Calculated properties

compound & space group & theory & largest atomic magnetic moment [Bohr magnetons] & magnetisation μ_0M [T] & lowest energy among non-FM spin configurations, referenced to FM [meV per magnetic atom] & measured \\
\hline
BiFeO3 & Cc, #9 & r2SCAN+U & 3.77 & 0.00 & -156 & BiFeO3 (rhombohedral R3c): saturation magnetisation = 0.0149 T (film, 298 K, weak ferromagnetism, maximum field 30 kOe, substrate contribution subtracted, magnetic hysteresis loop); BiFeO3 (rhombohedrally distorted perovskite, R3c): ordered moment = 4.11 μB (single crystal, for Fe) \\
MgMnS2 & P-6m2, #187 & r2SCAN+rVV10 & 4.31 & 0.00 & -112 & - \\